## CrWN₂ [#8], ε_biax = -1.5% in the (001) plane
PBEsol results
volume: 9.1 A^3/atom

## CoNiAgAl₃ [#139], I4/mmm site ordering, fraction of unlike pairs = 100%
PET-OMat-S (machine-learned potential) results
volume: 13.4 A^3/atom

## Ag₄CuBr₅ [#160]
PBEsol results
volume: 27.2 A^3/atom

## HfFeRhTl [F-43m]
PBEsol results
volume: 15.8 A^3/atom

## CdZn₂HgSe₄ [#82]
r2SCAN results
volume: 25.7 A^3/atom

## fluorite-type PtSn₂ [#225]
PET-MAD-S 1.6 (machine-learned potential) results
volume: 22.7 A^3/atom
expt.: volume = 22.19 Å³/atom (diffraction)

## C₁₈H₁₀F₂N₂O₄ [#2], at a pressure of 3 GPa
rVV10 results
volume: 8.8 A^3/atom
expt.: C18H10F2N2O4 (P-1) at ambient pressure: volume = 10.92 Å³/atom (293 K, diffraction)

## Ba₃ScAl₂O₉ [#164]
PBEsol results
volume: 12.6 A^3/atom